Q: What does r2SCAN+rVV10 give for SrTh₂N₃F (R3̄m)?
A: The bulk modulus B0 is 130 GPa.

Task: estimate the r2SCAN+rVV10 result for BiTe (P3̄m1).
Answer: bulk modulus B0 32 GPa

Task: estimate the r2SCAN result for GdHfTaO₆ (Pna2₁).
Answer: bulk modulus B0 182 GPa

Q: What does r2SCAN+rVV10 give for Li₄GeTeSe₃ (Pmn2₁)?
A: The bulk modulus B0 is 23 GPa.

Task: estimate the r2SCAN+rVV10 result for super-Cmcm InSb.
Answer: bulk modulus B0 43 GPa
Measurements on InSb (zincblende, F-43m) find a bulk modulus of 45.6 GPa (ultrasonic).

Task: estimate the r2SCAN+rVV10 result for HgSc₂SnS₆ (I4₁/amd).
Answer: bulk modulus B0 59 GPa

Q: What does r2SCAN give for SmNiGe (Pnma)?
A: The bulk modulus B0 is 99 GPa.

Q: What does r2SCAN give for V₃ReC₃ (I4̄3m)?
A: The bulk modulus B0 is 284 GPa.

Q: What does r2SCAN+U give for NiSc₂TiO₆ (R3)?
A: The bulk modulus B0 is 196 GPa.

Task: estimate the r2SCAN+rVV10 result for Sm₄(HO₂)(SeO₄)₄(OH)₃·4H₂O (P1).
Answer: bulk modulus B0 54 GPa

Task: estimate the r2SCAN+U result for La₁₅Cu₁₆AlO₄₈ (Cm).
Answer: bulk modulus B0 160 GPa

Task: estimate the r2SCAN+rVV10 result for Cu₃PtAl₄Te₈ (P4̄).
Answer: bulk modulus B0 61 GPa

Task: estimate the r2SCAN result for NiTh₂N₃ (Immm).
Answer: bulk modulus B0 197 GPa

Task: estimate the r2SCAN+rVV10 result for In₂Se₃ (P2₁/c).
Answer: bulk modulus B0 25 GPa
In experiments on In2Se3 (beta' (monoclinic, layered), C2/m), the bulk modulus is 41.7 GPa (powder, synchrotron XRD in diamond anvil cell).

Q: What does r2SCAN give for Mn₂Ni₃Ga (C2/m)?
A: The bulk modulus B0 is 160 GPa.

Q: What does r2SCAN give for KTa₂Mo₂Si₈N₁₆ (Amm2)?
A: The bulk modulus B0 is 100 GPa.